HSE predicts that Hf$_{2}$Ir$_{2}$BiSb (P$\bar{4}$m2, no. 115) has a theoretical smallest direct gap of 0.863 eV.
PBEsol+D3(BJ) predicts that orthorhombic zinc silicon nitride (Pna2$_{1}$, no. 33) (+1% biaxial strain parallel to (001), zero out-of-plane strain) has a theoretical smallest direct gap of 3.529 eV.
HSEsol predicts that PbCdSSe (P3m1) has a theoretical smallest direct gap of 2.026 eV.
HSEsol gives InGa2AlO6 (R-3) a theoretical smallest direct gap of 4.534 eV.
DD-RSH-CAM gives Zr2Rh2AsP (P-4m2) a theoretical smallest direct gap of 1.714 eV.
r²SCAN gives Ba$_{2}$HfS$_{4}$ (I4/mmm, no. 139) (-1.5% isotropic strain within the (001) plane) a theoretical smallest direct gap of 1.277 eV.
M06-2X gives magnesium acetylide (MgC$_{2}$) (P4$_{2}$/mnm, no. 136) (+1% isotropic strain within the (001) plane) a theoretical smallest direct gap of 6.770 eV.
HSE gives Al$_{3}$As$_{2}$Sb (P3m1, no. 156) a theoretical smallest direct gap of 1.486 eV.
GGA-PBEsol predicts that K$_{2}$RbLaI$_{6}$ (R3, no. 146) (remark: doubtful) has a theoretical smallest direct gap of 3.376 eV.
HSE predicts that Ba$_{2}$Lu$_{2}$Ag$_{2}$SeS$_{5}$ (Cm, no. 8) has a theoretical smallest direct gap of 2.022 eV.
TM predicts that stibnite Sb2S3 (Pnma) (+2% uniaxial strain along [001]) has a theoretical smallest direct gap of 1.456 eV. Measurements on unstrained Sb2S3 (Pnma) find a smallest direct gap of 1.72 eV (single crystal, optical absorption).
LDA predicts that IrLiSe₂ (R3̄m, no. 166) (+1.5% biaxial strain in the (11-20) plane) has a theoretical smallest direct gap of 0.742 eV.
HSE predicts that GeSi$_{5}$ (C2/m, no. 12) (using the SnSi$_{5}$ cell parameters) has a theoretical smallest direct gap of 1.270 eV.
GW (G0W0@r2SCAN) gives Ag$_{2}$Ga$_{2}$TeSe$_{3}$ (C2, no. 5) a theoretical smallest direct gap of 1.351 eV.
GGA-PBEsol gives Ga$_{3}$AlAs$_{3}$Sb (Amm2, no. 38) a theoretical smallest direct gap of 0.228 eV.
AM05 gives CsRb$_{2}$At$_{3}$ (P$\bar{3}$m1, no. 164) (-0.5% isotropic strain within the (0001) plane) a theoretical smallest direct gap of 3.112 eV.
HSE predicts that ordered YCl$_{1.5}$I$_{1.5}$ (P$\bar{6}$, no. 174) has a theoretical smallest direct gap of 3.322 eV and a hole mass (harmonic mean over directions) of 0.583 m_e.
DD-r2SCANH+SOC predicts that CaZn$_{4}$Se$_{4}$Te (Imm2, no. 44) ([100], [010] shear strain component = +4.5%) has a theoretical smallest direct gap of 2.243 eV.
HSE gives Sc$_{5}$YN$_{6}$ (P2/m, no. 10) a theoretical smallest direct gap of 0.949 eV.
r2SCAN+D3(BJ) predicts that GaTaO4 (C2/m) has a theoretical smallest direct gap of 4.979 eV.
HSE gives Na$_{2}$LiP (P6$_{3}$/mmc, no. 194) a theoretical smallest direct gap of 1.531 eV.
SCAN+rVV10 gives strontium pyroniobate (Sr$_{2}$Nb$_{2}$O$_{7}$) (C2/m, no. 12) (using the Ca$_{2}$Nb$_{2}$O$_{7}$ cell parameters) a theoretical smallest direct gap of 4.596 eV. As measured, unstrained Sr2Nb2O7 (layered perovskite, Cmc21) has a band gap of 3.9 eV.
WC predicts that LuInGa$_{2}$N$_{4}$ (P3m1, no. 156) has a theoretical smallest direct gap of 0.873 eV.
HSE gives Ti$_{2}$GeO$_{6}$ (P$\bar{3}$1m, no. 162) a theoretical smallest direct gap of 3.611 eV.
HISS gives ZrSn2S6 (C2/m) a theoretical smallest direct gap of 1.835 eV.
HSE gives MgCd$_{2}$S$_{2}$Te (P3m1, no. 156) (under 3 GPa) a theoretical smallest direct gap of 1.032 eV.
CAM-B3LYP gives 3C-silicon carbide (F$\bar{4}$3m, no. 216) a theoretical smallest direct gap of 9.147 eV. As measured, it has a smallest direct gap of 6.0 eV (3C, 298 K).
r²SCAN gives Pb$_{5}$Te$_{3}$SSe (Cm, no. 8) a theoretical smallest direct gap of 1.077 eV.
PBEsol+D3(BJ)-ATM gives chalcopyrite magnesium silicon arsenide (under 2 GPa) a theoretical smallest direct gap of 0.822 eV. In experiments on MgSiAs2 (I-42d) at ambient pressure, the band gap is 1.83 eV.
HSE gives Li$_{2}$TlPO$_{4}$ (I$\bar{4}$2m, no. 121) (-1% uniaxial deformation along [100]) a theoretical smallest direct gap of 4.518 eV, an energy relative to the unstrained cell of 0.094 meV/atom and a uniaxial stress, positive in tension of -0.252 GPa.
LDA gives ScAl$_{4}$P$_{5}$ (I$\bar{4}$, no. 82) a theoretical smallest direct gap of 1.790 eV.
r²SCAN gives KBiO$_{2}$ (C2/c, no. 15) (+3% biaxial strain parallel to (010), zero out-of-plane strain) a theoretical smallest direct gap of 2.181 eV.